A neutral K vacancy in KTaO3 (Pm-3m) (35-atom cell, from the pure elements) was studied in r2SCAN, where its defect formation energy equals 4.95 eV.

The (100) surface of Ni2Cu5 (C2/m) (8.2 Å film) was studied in LDA, where its DOS within ~0.2 eV of EF equals 0.691 states/eV per atom.

Within PBE, a δ-WN(11-20) slab (4.3 Å thick layer) (remark: doubtful: it includes the strain energy of another functional's geometry) is found to have a γ_surf of 1.88 J/m2.

A neutral Se-on-Mo antisite defect in MoSSe (#164) (simulation box of 24 atoms) was studied in PBE0, where its calculated E_LUMO − E_HOMO equals 1.185 eV.

a ThOSe(100) slab (#129) (8.0 Å thick layer) was studied in r2SCAN, where its VBM depth below vacuum equals 4.84 eV.

Re at the Mo position (site 1 of 2) in Mo3WS8 (#187) (11.1% Re doping) was studied in PBE+D3(BJ), where its calculated E_LUMO − E_HOMO equals 0.000 eV and its calculated width of the largest electronic gap close to EF equals 0.337 eV.

MoAsF (#160) was studied in PBE+D3(BJ), where its lowest zone-center optical phonon frequency (negative if imaginary) equals 185.1 cm^-1.

a CdPbS2(11-20) slab (#166) (6.0 Å thick layer) was studied in PBEsol, where its γ_surf equals 0.58 J/m2.

a monoclinic HfO2(010) slab (#14) (10.3 Å thick layer) was studied in PBEsol, where its γ_surf equals 2.75 J/m2.

Within LDA, MoWSeTe2S (#156) (remark: doubtful: it includes the strain energy of another functional's geometry) is found to have a formation enthalpy of -0.46 eV atom⁻¹.

The (11-20) surface of ZnSiN2 (P3m1) (6.1 Å film) was studied in PBE, where its γ_surf equals 0.95 J/m2.

As measured, SnO2 (rutile, P42/mnm) has an ionisation energy of 8.5 eV. The (110) surface of rutile SnO2 (P42/mnm) (16.8 Å film) was studied in LDA, where its VBM depth below vacuum equals 7.71 eV.

Within r2SCAN, a WHfO4(010) slab (#65) (10.5 Å thick layer) is found to have a work function of 3.40 eV.

Within PBEsol, a Cr2Ti3N5(100) slab (#12) (17.0 Å thick layer) is found to have a DOS within ~0.2 eV of EF of 0.368 states/eV per atom, a spin polarization near the Fermi level of -26.31 % and a maximum local spin moment of 1.741 Bohr magnetons.

Within PET-OMAD-S (machine-learned potential), an In4NAs3(11-20) slab (#160) (10.2 Å thick layer) is found to have a γ_surf of 0.32 J/m2.

Within PBEsol, the (010) surface of ZrPtSi2 (Pmc21) (20.8 Å film) is found to have a γ_surf of 2.53 J/m2.

Mo2Nb (#164) was studied in PET-OMAD-S (machine-learned potential), where its average volume per atom equals 16.0 Å^3/atom.

GeSnSiN4 (#24) was studied in SevenNet-l3i5 (machine-learned potential), where its average volume per atom equals 12.2 Å^3/atom.

a Ge3Si3C2(11-20) slab (#156) (5.0 Å thick layer) was studied in PBEsol, where its ⟨dNN⟩ equals 2.045 Å, its vertical distance between the film's topmost and bottommost nuclei equals 4.639 Å and its closest atom–atom distance equals 1.862 Å.

A neutral Ti-on-Br antisite defect in TiBr3 (#148) (simulation box of 32 atoms) was studied in vdW-DF-C09 (remark: doubtful: the average over energy may be far from the value at the Fermi level itself, and can even change the other way), where its DOS within ~0.4 eV of EF equals 0.637 states/eV per atom.

A neutral missing Ge atom (4-fold site) in Ge4SnSiN8 (#160) (relative to the pure elements, supercell of 28 atoms) was studied in r2SCAN (remark: doubtful: it includes the strain energy of another functional's geometry), where its defect formation energy equals 7.94 eV.

a Cu4OSe(110) slab (#215) (13.2 Å thick layer) was studied in PBEsol, where its VBM depth below vacuum equals 5.13 eV.

Within r2SCAN, the (110) surface of FeCoPtNi (P4mm) (3.7 Å film) is found to have a magnetic moment of 1.61 μB per atom.

Zn at the In position (next to 3 As and 1 P) in GaInPAs (#156) (1-in-8 replacement) was studied in PBEsol, where its calculated E_LUMO − E_HOMO equals 0.000 eV.

Within PBE+D3, P at the Se position in SnSSe (#10) (1-in-8 replacement) is found to have a net spin magnetization integrated over the cell of 0.999 Bohr magnetons and a maximum local spin moment of 0.244 Bohr magnetons.

Within SCAN, a Sn2Mo(0001) slab (#180) (7.4 Å thick layer) (remark: doubtful: it includes the strain energy of another functional's geometry) is found to have a γ_surf of 1.17 J/m2.

Within PET-OMat-S (machine-learned potential), a neutral missing Mg atom (site 2 of 4) in Mg4CdS5 (#8) (relative to the pure elements, supercell of 30 atoms) is found to have a defect formation energy of 5.73 eV.

Within PBE, a (11-20) film of GaP (thickness ≈ 8 Å, N substituted for the outermost P) is found to have an electron affinity χ of 4.26 eV.

PbSnMg4O8 (#216) was studied in PBEsol, where its calculated E_gap equals 0.90 eV.

In at the Ge position in Ge2SiN4 (#122) (1-in-8 replacement) was studied in PBEsol, where its net spin magnetization integrated over the cell equals 0.999 Bohr magnetons and its maximum local spin moment equals 0.106 Bohr magnetons.

WSiC2 (#156) was studied in PW91, where its DOS within ~0.4 eV of EF equals 0.346 states/eV per atom.

Within PBE, Ti2NCl (#187) (remark: without LO-TO splitting) is found to have a maximum zone-center phonon frequency (no LO-TO splitting) of 443 cm^-1.